First-principles data

| Crystal | Space group | System | expt. | Method | Remark | Result |
|---|---|---|---|---|---|---|
| Ti2Co2Cu2InAl | P-4m2 | - | - | v2-sregTM | - | calculated electronic band gap 0.0 eV |
| TaRuCoNi | Pmmm | - | - | AM05 | - | calculated electronic band gap 0.0 eV |
| Mg3Sn2ZnO6 | P4mm | at 3 GPa | - | HSE06+D3 | - | a 3.850 Å; lattice parameter c 11.78 Å; density 4.487 g/cm³; average nearest-neighbor distance 2.010 Å; shortest O–neighbor distance in the first coordination shell 1.926 Å; distance from O to its farthest first-shell neighbor 2.194 Å |
| Mg4CuGa | I422 | +2.4% isotropic strain within the (110) plane | - | GGA-PBEsol | doubtful | energy relative to the unstrained structure 6.515 meV atom⁻¹ |
| Ga2Te5 | I4/m | - | - | PET-OMat-S (machine-learned potential) | - | volume 34 Å³/atom |
| Hg3Zn2CdSe3Te3 | Cm | - | - | r²SCAN | - | average Hg-site bond length (4 nearest neighbors) 2.734 Å |
| Pb2Zr3O8 | C2/m | +1.5% biaxial strain in the (010) plane | - | HSE | - | volume 17 Å³/atom |
| chlorothiazide form I (C7H6ClN3O4S2) | - | +0.5% isotropic strain within the (001) plane | - | DD-r²SCANH | - | calculated minimum vertical band gap 6.271 eV |
| MgZnSn2P4O16 | C2/m | - | - | r²SCAN | - | volume 11 Å³/atom |
| Mn3Sn2 | Pnma | - | - | GGA-PBEsol | - | distance from Sn to its farthest first-shell neighbor 3.159 Å |
| CoFe | C2/m | - | - | PBEsol+DMFT | - | long-time d-shell moment in the paramagnet (maximum over sites) 0.648 μB; maximum short-time (τ = 0) d-shell moment 1.942 μB; ratio of the quasiparticle effective mass to the band mass 1.739 |
| HfZr2Mn3 | P-3m1 | no spin | - | GGA-PBEsol | doubtful: the average over energy may be far from the value at the Fermi level itself, and can even change the other way | average DOS within approximately ±0.4 eV of the Fermi level 1.443 states/eV per atom |
| Sr3V2O8 | R-3m | under uniaxial strain of +0.75% in the [1-100] direction | - | HSE06+BSE | - | Eb (lowest direct exciton) 1.936 eV; energy of the first bright exciton 3.908 eV; refractive index n at 589 nm with electron-hole interaction 2.023 |
| C22H12N2O2S | P-1 | - | - | rVV10 | - | calculated electronic band gap 0.9 eV |
| Sr2Zn3Ga4Si | P-4m2 | - | - | WC | doubtful: it includes the strain energy of another functional's geometry | ΔHf -0.4 eV atom⁻¹ |
| R-Nb2O5 | - | - | volume 14.64 Å³/atom (diffraction) | PET-OMat-S+D3(BJ) (machine-learned potential) | - | volume 14 Å³/atom |
| Ga2Si4O11 | P-1 | on the lattice of Al2Si4O11 | - | rev-vdW-DF2 | - | conduction-band effective mass 0.49 m_0 |
| Cd3ZnTe4 | R3m | - | - | HSE | - | calculated minimum vertical band gap 1.545 eV |
| Hf2CN4 | P-3m1 | - | - | PET-OMat-S+D3(BJ) (machine-learned potential) | - | ΔHf -1.3 eV atom⁻¹ |
| ScCu4P2 | P4_2/mnm | - | - | GGA-PBEsol | - | average DOS within approximately ±0.4 eV of the Fermi level 0.289 states/eV per atom |
| CaAg2Ga3 | P6/mmm | constrained to the SrAg2Ga3 lattice | - | r²SCAN | - | average nearest-neighbor distance 2.829 Å; average Ca-site bond length (18 nearest neighbors) 3.463 Å |
| Zr2Fe2Cu | C2/c | - | - | SOGGA11 | - | average DOS within approximately ±0.2 eV of the Fermi level 1.079 states/eV per atom |
| 2H-NbSe2 | - | +4.5% [1-100] uniaxial strain, lateral dimensions fixed | - | HSE06+D3(BJ) | - | average DOS within approximately ±0.2 eV of the Fermi level 0.764 states/eV per atom; energy relative to the unstrained structure 20.48 meV atom⁻¹; uniaxial tensile stress (negative in compression) 7.074 GPa |
| IrPd2 | I4/mmm | - | - | PET-OMat-S (machine-learned potential) | - | volume 15 Å³/atom |